First-principles data

Ni2Pd6Fe (Fmmm), +2.4% equibiaxial strain in (001) | DFT-r2SCAN | density of states within about 0.2 eV of the Fermi level 0.679 states/eV per atom | spin polarisation near the Fermi level -57.85 % | largest spin moment on one atom 3.437 μB
AuLiBr2 (R-3m) | DFT-PBEsol | energy of formation -0.85 eV per atom
L10 PtFe (P4/mmm), at 4 GPa | WC | net moment 1.59 μB per atom [measured: PtFe (P4/mmm) at ambient pressure: net moment 1.7 μB/atom]
Sn2GeSi5 (Amm2) | DFT-PBEsol | volume 23.6 Å³ per atom
SiGe7 (P-4m2), uniaxial strain ∥ [001]: -3% | DFT-r2SCAN | mean transverse strain 0.835 %
TiSiP (P4/nmm) | SevenNet-l3i5 (machine-learned potential) | elastic constant C44 47.79 GPa | Poisson's ratio (Hill average) 0.340 | longitudinal speed of sound in a polycrystal 7.551 km/s | transverse speed of sound in a polycrystal 3.719 km/s | elastic Debye temperature 504.7 K
CuAg2FrSe2 (C2/m) | DFT-PBEsol (remark: without LO-TO splitting) | top optical phonon 317 cm⁻¹
ZrLiCsF6 (P312), -3% equibiaxial strain in (0001) | DFT-HSE06 | volume 18.3 Å³ per atom
InAgS2 (R-3m), at 4 GPa | DFT-HSE06 | lattice constant a 3.728 Å | lattice constant c 19.04 Å | density 6.236 g/cm³ | mean distance to the nearest neighbour 2.642 Å | shortest distance from S to its first shell of neighbours 2.609 Å | longest distance from S to its first shell of neighbours 2.742 Å [measured: InAgS2 (chalcopyrite, I-42d) at ambient pressure: density 5 g/cm³ (low-temperature form); InAgS2 (R-3m) at ambient pressure: a = 3.772, c = 19.349 Å (293 K, synchrotron powder X-ray diffraction)]
IrTeF (P3m1) | HSE06+D3 | density 9.932 g/cm³ | mean distance to the nearest neighbour 2.424 Å | lattice constant a 3.638 Å | lattice constant c 4.942 Å | mean distance from the Te site to its 3 nearest neighbours 2.510 Å
InNi3Sc4 (R-3m), using the Sc4Pd3In cell parameters | AM05 | density of states within about 0.2 eV of the Fermi level 0.712 states/eV per atom
IrCsF6 (R-3m), uniaxial strain ∥ [0001]: +1.5% | DFT-r2SCAN | spin polarisation near the Fermi level -100 % | largest spin moment on one atom 1.297 μB | energy relative to the unstrained cell -0.003 meV/atom | uniaxial stress, positive in tension 0.462 GPa
C20H10N2 (P-1), at 6 GPa | r²SCAN+D4 (remark: doubtful: the cell isn't fully relaxed) | calculated band gap 0.63 eV
Cd4S2SeTe (P3m1) | DFT-PBEsol (remark: without LO-TO splitting) | top optical phonon 285 cm⁻¹
Sn2Cd4SeTe5 (P3m1) | MACE-MPA-0 (machine-learned potential) (remark: without LO-TO splitting) | top optical phonon 126 cm⁻¹
Be4HgTe5 (I-4m2) | DFT-HSE06 | calculated smallest direct gap 2.254 eV | hole mass (harmonic mean over directions) 0.329 m_e | median energy of the optical transitions 5.671 eV